Computed values

At the DFT (PBEsol) level, Ba3MgFe2O9 in P-3m1, trigonal shows a largest spin moment on one atom of 2.213 μB.
At the DFT (r2SCAN) level, CsLiGeF6 in P312 shows a formation energy of -3.0 eV/atom.
According to hybrid DFT (HSE06), AcCuF6 in R-3m (remark: not the ground state) has a theoretical band gap of 3.5 eV.
According to hybrid DFT (HSE06), SnMo2S4Te2 in Cm, monoclinic (remark: doubtful: it includes the strain energy of another functional's geometry) has a formation energy of -0.5 eV/atom.
At the PET-MAD-S 1.6 (machine-learned potential) level, ScPt2Zn in Fm-3m, cubic shows a volume of 16 Å³/atom.
At the DFT (PBEsol) level, V8Ge in I4/mmm, tetragonal shows a formation energy of -0.1 eV/atom.
According to DFT (LDA), Lu3O4Br in P4/mmm, tetragonal has a volume of 15 Å³/atom.
At the SCAN level, NiAs-type MgTe in P63/mmc shows a theoretical smallest direct gap of 2.636 eV. As measured, MgTe (F-43m) has a band gap of 3.5 eV (quoted in the Experimental column of Table 1).
According to r2SCAN+SOC, Li2AlH5 in P4/mmm, tetragonal has a volume of 10 Å³/atom.
According to N12, KIn3P2Te2 in P-4m2, tetragonal has a theoretical smallest direct gap of 0.474 eV.
According to HSE06+D3(BJ), carbon bisulfide in R-3c, rhombohedral has a theoretical smallest direct gap of 3.913 eV.
At the DFT (PBEsol) level, Hf2RhPd3 in P4mm, tetragonal shows a formation energy of -0.7 eV/atom.